Nb11Mo [Cmmm, #65] was studied in DFT-PBEsol (remark: without LO-TO splitting), where its highest-frequency Γ mode without LO–TO splitting equals 229 cm⁻¹.
Within PET-MAD-S 1.6 (machine-learned potential), NbAsO5 [P4/nmm, #129] (remark: without LO-TO splitting) is found to have a highest-frequency Γ mode without LO–TO splitting of 996 cm⁻¹.
Within PET-OMat-S (machine-learned potential), AlBiS [Pnma, #62] (remark: without LO-TO splitting) is found to have a highest-frequency Γ mode without LO–TO splitting of 390 cm⁻¹.
Within MACE-MPA-0 (machine-learned potential), Pt2Ti3Al5 [P4/mmm, #123] (remark: without LO-TO splitting) is found to have a highest-frequency Γ mode without LO–TO splitting of 303 cm⁻¹.
RbAgHgTe2 [I-4m2, #119] was studied in PET-OMAD-S (machine-learned potential) (remark: without LO-TO splitting), where its highest-frequency Γ mode without LO–TO splitting equals 120 cm⁻¹.
Ba4PtAu [C2/m, #12] was studied in PET-OMat-S (machine-learned potential) (remark: without LO-TO splitting), where its highest-frequency Γ mode without LO–TO splitting equals 93 cm⁻¹.
Within PET-OMat-S (machine-learned potential), Li2PbI4 [Imma, #74] (remark: without LO-TO splitting) is found to have a highest-frequency Γ mode without LO–TO splitting of 243 cm⁻¹.
Within PET-MAD-S 1.6 (machine-learned potential), Hg2SnGeBi3P [P1, #1] (remark: without LO-TO splitting) is found to have a highest-frequency Γ mode without LO–TO splitting of 314 cm⁻¹.
FeCo2InN [P4/mmm, #123] was studied in DFT-r2SCAN (remark: doubtful; without LO-TO splitting), where its highest-frequency Γ mode without LO–TO splitting equals 592 cm⁻¹.
Ba2SbTaO6 [C2/m] was studied in SevenNet-0 (machine-learned potential) (remark: without LO-TO splitting), where its highest-frequency Γ mode without LO–TO splitting equals 718 cm⁻¹.
ordered MoS0.5Se1.5 [P3m1, #156] (+3% biaxial strain in the (0001) plane) was studied in GFN1-xTB (tight binding) (remark: doubtful: it relaxed to a cell whose proportions differ from the given one's by over 8%; without LO-TO splitting), where its highest-frequency Γ mode without LO–TO splitting equals 346 cm⁻¹.
In3Ag2Co2Sb3 [P3m1, #156] was studied in DFT-PBEsol (remark: without LO-TO splitting), where its highest-frequency Γ mode without LO–TO splitting equals 211 cm⁻¹.
Within DFT-PBEsol, LaNbB4 [P6/mmm] (remark: without LO-TO splitting) is found to have a highest-frequency Γ mode without LO–TO splitting of 765 cm⁻¹.
AgInSe2 [P3m1, #156] was studied in DFT-r2SCAN (remark: without LO-TO splitting), where its highest-frequency Γ mode without LO–TO splitting equals 224 cm⁻¹. Experimentally, AgInSe2 (I-42d) has a highest zone-centre phonon of 219 cm⁻¹ (single crystal, polarised far-infrared reflectivity at room temperature).
CH2ClI [Pna2_1, #33] (at 2 GPa) was studied in rVV10 (remark: without LO-TO splitting), where its highest-frequency Γ mode without LO–TO splitting equals 3131 cm⁻¹.
C8H7NO2 [P2_1, #4] was studied in r²SCAN+D3(BJ) (remark: without LO-TO splitting), where its highest-frequency Γ mode without LO–TO splitting equals 3381 cm⁻¹.
Within DFT-r2SCAN, C15 CaIr2 (remark: without LO-TO splitting) is found to have a highest-frequency Γ mode without LO–TO splitting of 238 cm⁻¹.
Within PET-OMat-S (machine-learned potential), CuAu-type CuGaS2 (remark: without LO-TO splitting) is found to have a highest-frequency Γ mode without LO–TO splitting of 325 cm⁻¹. Measurements on CuGaS2 (chalcopyrite, I-42d) find a highest zone-centre phonon of 372 cm⁻¹ (Raman spectroscopy).
W3Co3Al2 [R32, #155] was studied in MACE-MPA-0 (machine-learned potential) (remark: without LO-TO splitting), where its highest-frequency Γ mode without LO–TO splitting equals 299 cm⁻¹.
Al7P2Bi3Sb2 [Cm, #8] was studied in PET-MAD-S 1.6 (machine-learned potential) (remark: without LO-TO splitting), where its highest-frequency Γ mode without LO–TO splitting equals 405 cm⁻¹.
Ni3PtCu4 [P2/m, #10] was studied in MACE-MPA-0 (machine-learned potential) (remark: without LO-TO splitting), where its highest-frequency Γ mode without LO–TO splitting equals 260 cm⁻¹.
Within PET-OMat-S (machine-learned potential), TiPt7 [P-6m2, #187] (remark: without LO-TO splitting) is found to have a highest-frequency Γ mode without LO–TO splitting of 199 cm⁻¹.
Within PET-OMAD-S (machine-learned potential), NaInGa4Se8 [P-42m, #111] (remark: without LO-TO splitting) is found to have a highest-frequency Γ mode without LO–TO splitting of 283 cm⁻¹.
Within SevenNet-0 (machine-learned potential), KCaHf2O6 [Cmmm] (remark: without LO-TO splitting) is found to have a highest-frequency Γ mode without LO–TO splitting of 705 cm⁻¹.
AgZn5Ga4 [R-3m, #166] was studied in DFT-PBEsol (remark: without LO-TO splitting), where its highest-frequency Γ mode without LO–TO splitting equals 226 cm⁻¹.
WPd4Ag [Pmmm, #47] was studied in MACE-MPA-0 (machine-learned potential) (remark: without LO-TO splitting), where its highest-frequency Γ mode without LO–TO splitting equals 191 cm⁻¹.
Within DFT-PBEsol, Sr2AuGa [Amm2, #38] (remark: without LO-TO splitting) is found to have a highest-frequency Γ mode without LO–TO splitting of 165 cm⁻¹.
Sr2CoBiO6 [I4/m, #87] was studied in DFT-PBEsol (remark: without LO-TO splitting), where its highest-frequency Γ mode without LO–TO splitting equals 515 cm⁻¹.
Within PET-OMAD-S (machine-learned potential), Zr3MoC4 [I4/mmm, #139] (remark: without LO-TO splitting) is found to have a highest-frequency Γ mode without LO–TO splitting of 645 cm⁻¹.
FeCoPd4 [P2_1/m, #11] was studied in PET-OMat-S (machine-learned potential) (remark: without LO-TO splitting), where its highest-frequency Γ mode without LO–TO splitting equals 223 cm⁻¹.
Within DFT-PBEsol, YAgCuCd [F-43m, #216] (remark: without LO-TO splitting) is found to have a highest-frequency Γ mode without LO–TO splitting of 177 cm⁻¹.
Within PET-OMat-S (machine-learned potential), AuAg2Se2 [C2/m] (remark: doubtful: it relaxed to a cell whose proportions differ from the given one's by over 8%; without LO-TO splitting) is found to have a highest-frequency Γ mode without LO–TO splitting of 222 cm⁻¹.